DFT results

Within rev-vdW-DF2, CsCu2Cl3 (Cmcm) is found to have a heat of formation of -1.09 eV/atom.
Within MACE-MPA-0 (machine-learned potential), Yb2SnTiO6 (P4/mmm) is found to have a heat of formation of -2.84 eV/atom.
Within DFT-PBEsol, MnFeCoSn (F-43m) is found to have a heat of formation of -0.01 eV/atom.
Na6Cl5I (Cmmm) was studied in DFT-PBEsol, where its heat of formation equals -1.73 eV/atom.
Within DFT-r2SCAN, CoNi3 (R-3m) (remark: doubtful: it includes the strain energy of another functional's geometry) is found to have a heat of formation of 0.00 eV/atom.
Within DFT-PBE, WSn2S6 (P-3m1) (remark: doubtful: it includes the strain energy of another functional's geometry) is found to have a heat of formation of -0.33 eV/atom.
Within DFT (LDA), InB4Sb5 (R3m) is found to have a heat of formation of 0.39 eV/atom.
Within DFT-PBEsol, NiGa2O4 (I4/mmm) (remark: doubtful) is found to have a heat of formation of -0.92 eV/atom.
CoBN2 (P-6m2) was studied in PET-OMat-S (machine-learned potential) (remark: doubtful: it includes the strain energy of another functional's geometry), where its heat of formation equals 0.12 eV/atom.
CdZn4S4Te (R3m) was studied in PBEsol+D3(BJ), where its heat of formation equals -0.62 eV/atom.
AlNbP2Cl2 (P2/m) was studied in PBE+D3(BJ), where its heat of formation equals -0.47 eV/atom.
Within DFT-r2SCAN, AuCo2AlO4 (C2/m) (remark: doubtful: it includes the strain energy of another functional's geometry) is found to have a heat of formation of -1.21 eV/atom.
Os4Hg3Si3 (C2/m) was studied in DFT (LDA), where its heat of formation equals 0.10 eV/atom.
CrWFe2Ga4Ge4 (I-42m) was studied in DFT (LDA), where its heat of formation equals -0.06 eV/atom.
Mg2SnO4 (Pbam) was studied in MACE-MPA-0 (machine-learned potential), where its heat of formation equals -2.39 eV/atom.
Measurements on PtSi (Pnma) find a formation enthalpy of -120 kJ/mol (298.15 K). PtSi (Pm-3m) was studied in DFT-PBEsol, where its heat of formation equals -0.29 eV/atom.
Ga5InN6 (C2/m) was studied in PET-OMat-S (machine-learned potential), where its heat of formation equals 0.04 eV/atom.
wurtzite-derived ZnSiN2 was studied in revPBE+D3(BJ), where its heat of formation equals -0.99 eV/atom.
Within RPBE, MoFeAl (I4mm) is found to have a heat of formation of -0.18 eV/atom.
GeScInS4 (R3m) was studied in DFT (LDA), where its heat of formation equals -1.06 eV/atom.
Measurements on InSe (phase not stated) find a formation enthalpy of -28 kcal/mol (298 K). Within PBEsol+D3(BJ), β-InSe (P63/mmc) is found to have a heat of formation of -0.43 eV/atom.
ordered Zr0.8Hf0.2O2 (Immm) was studied in DFT-PBEsol, where its heat of formation equals -3.48 eV/atom.
Within MS2, ScGa2AlO6 (R3) (remark: doubtful: it includes the strain energy of another functional's geometry) is found to have a heat of formation of -2.59 eV/atom.
Experimentally, NiPt (P4/mmm) has a formation enthalpy of -0.096 eV/atom (298 K, calorimetry). NiPt (Pm-3m) was studied in DFT-PBE, where its heat of formation equals -0.01 eV/atom.
VGe2Sb (R3m) was studied in DFT (LDA) (remark: doubtful: it includes the strain energy of another functional's geometry), where its heat of formation equals 0.18 eV/atom.
Within DFT-r2SCAN, ordered Cd0.5Hg0.5CuS2 (P3m1) is found to have a heat of formation of -0.33 eV/atom.
Sr3Sc3In2C2 (P-4m2) was studied in DFT-r2SCAN, where its heat of formation equals -0.20 eV/atom.
ordered InAs0.75P0.25 (P-43m) was studied in PBE+D3(BJ), where its heat of formation equals -0.18 eV/atom.
ordered SnWS3.5Se0.5 (P3m1) was studied in DFT-r2SCAN (remark: doubtful: it includes the strain energy of another functional's geometry), where its heat of formation equals -0.39 eV/atom.
Experimentally, CuO (monoclinic, C2/c) has a formation enthalpy of -157.3 kJ/mol. CuO (P63mc) was studied in DFT (LDA), where its heat of formation equals -0.60 eV/atom.
Within PET-OMAD-S (machine-learned potential), SnGe11 (P3m1) is found to have a heat of formation of 0.03 eV/atom.
Within DFT-PBEsol, TiSn2SiO8 (Cmm2) is found to have a heat of formation of -2.31 eV/atom.